ErAgGe (P-62m): calculated and measured properties

Volume. Calculations give 20.46 Å³/atom with GGA-PBE and 20.06 Å³/atom with r²SCAN. In the lab it is 20.01 Å³/atom (diffraction).